First-principles data

## CuHgPS4 (Pc, No. 7)
DD-r2SCANH with spin-orbit coupling results
Eg^dir − Eg (DD-r2SCANH): 0.08 eV

## tantalum oxynitride (Pca21, No. 29)
HSE06 hybrid DFT results
calculated smallest direct band-gap energy Eg,dir: 2.92 eV
expt.: TaON (C2/m): smallest direct gap 2.59 eV (powder, optical)

## BaLi2O8W2 (P-3, No. 147)
r2SCAN meta-GGA results
net magnetic moment μ: 0.00 μB/atom

## rubidium copper trifluoride (Pm-3m, No. 221)
r2SCAN meta-GGA results
ρ: 5.06 g cm⁻³
decomposition energy (negative if stable): 36 meV/atom
cohesive energy: 3.80 eV atom⁻¹
DOS at the Fermi level: 0.20 per eV per atom